Computed values

formula & symmetry & system & functional & result & measured \\
\hline
hexagonal Dy2PbN & P63/mmc & - & Meep, on r2SCAN & 365 nm extinction ratio as a wire-grid polarizer 19.3 dB; wire-grid polarizer transmittance at 365 nm 63 % & - \\
MnFe$_{3}$Si$_{4}$ & R3 & double counting: fixed, bands: r2scan, kelvin: 600 & r2SCAN+DMFT at 600 K with a fixed double counting & resistivity change with the assumed scattering rate scaled by 0.1 55 % & - \\
K$_{3}$In$_{13}$As$_{10}$ & R3m & - & r2SCAN+rVV10 & formation enthalpy -0.3 eV per atom & - \\
FeCo$_{3}$Ni$_{4}$ & I4/mmm & - & r2SCAN & atomic volume 11 Å³/atom & - \\
Pb3Sb8S15 & C2/c & - & r2SCAN+rVV10 & atomic volume 26 Å³/atom & volume 25.57 Å³/atom (diffraction) \\
BiNb3O9 & Pc & - & HSE06, of the electrons alone, at long wavelengths & refractive index n 2.264; birefringence δ 0.100 & - \\
Lu5CN4 & I4/mmm & - & r2SCAN & formation enthalpy -1.7 eV per atom & - \\
Zn11SiSb9As & P1 & - & HSE06 & calculated minimum direct band gap 0.62 eV & - \\
Cu2CdO4 & I41/a & - & r2SCAN+U & atomic volume 11 Å³/atom & - \\
HfSb & P2$_{1}$3 & - & r2SCAN & modulus of rigidity 61 GPa; Young's modulus 155 GPa & - \\
CdZnSbAs(001) & P2$_{1}$2$_{1}$2$_{1}$ & - & r2SCAN & surface energy γ 0.4 J m⁻² & - \\
CsSrH$_{3}$ & Pm-3m & - & r2SCAN+rVV10 & bulk modulus B$_{0}$ 22 GPa & - \\